DFT results

## fcc Ir in Fm-3m
r²SCAN results
density of states within about 0.2 eV of the Fermi energy: 0.906 states/eV per atom
average Fermi velocity: 7.957 10⁵ m/s
Hill shear modulus: 239.3 GPa
VRH-averaged elastic modulus E: 593.0 GPa
second-order elastic constant C11: 635.5 GPa
second-order elastic constant C12: 249.7 GPa
measured: shear modulus 209 GPa (fcc), Young's modulus 528 GPa (fcc, 293 K), C11 580 GPa (single crystal, 300 K), C12 242 GPa (single crystal, 300 K)

## NbFe3 in Pm-3m
MS-B86bl results
volume per atom: 12 Å3/atom

## Pt3In2 in P63/mmc
r²SCAN results
volume per atom: 19 Å3/atom

## BiOF (bismuthyl fluoride) in R-3m
QSGW results
calculated Eg (direct): 5.218 eV
measured: BiOF (P4/nmm): band gap 3.64 eV

## Y6In2CN in P4/mmm
GGA-PBEsol results
formation energy: -0.9 eV per atom

## Be2NiPdO6 in R3
PET-OMat-S (machine-learned potential) results
lowest q = 0 optical phonon frequency ν_opt (minus sign if imaginary): 244.3 cm-1

## MnCo3 in P63/mmc
WC results
net magnetization: 1.9 μB/atom
measured: Co0.75Mn0.25 (alloy, Fm-3m): saturation moment per atom 0.5 μB (magnetisation)

## Mn4Pt5 in I4/mmm
PET-OMat-S (machine-learned potential) results
second-order elastic constant C44: 68.26 GPa
ν (Hill average): 0.338
longitudinal acoustic velocity (polycrystalline average): 3.821 km s⁻¹
transverse elastic wave velocity in the polycrystal: 1.891 km s⁻¹
ΘD (elastic): 255.7 K

## C20H14S2 in P21/c, at 4 GPa
DFT-LDA results
calculated energy band gap: 0.8 eV

## Mn2FePt9 in P-3m1
PET-OMat-S (machine-learned potential) results
remark: without LO-TO splitting
ω_max(Γ): 199 cm-1

## Co2CuIn in P4/mmm
r²SCAN results
crystallographic density Dx: 9.043 g/cm^3
mean NN distance: 2.591 angstrom
unit cell dimension a: 3.664 angstrom
c-axis length: 4.052 angstrom
average nearest-neighbor distance at the 12-coordinate Co site: 2.685 angstrom

## PdTe5 in C2/m, +1% (001) biaxial strain
v2-sregTM results
density of states within about 0.2 eV of the Fermi energy: 0.144 states/eV per atom

## In4BPAs4 in Imm2
GGA-PBEsol results
volume per atom: 24 Å3/atom

## SrB2S4 in R-3, +3% biaxial strain in (0001), no Poisson relaxation
GGA-PBEsol results
harmonic mean of the directional hole effective masses: 1.649 m_0
strain energy: 11.06 meV atom⁻¹
avg. in-plane stress (+ = tension): 2.841 GPa

## BiGaWO6 in P312
DFT-LDA results
volume per atom: 12 Å3/atom

## Co2Al3 in P-3m1
PET-OMat-S (machine-learned potential) results
formation energy: -0.4 eV per atom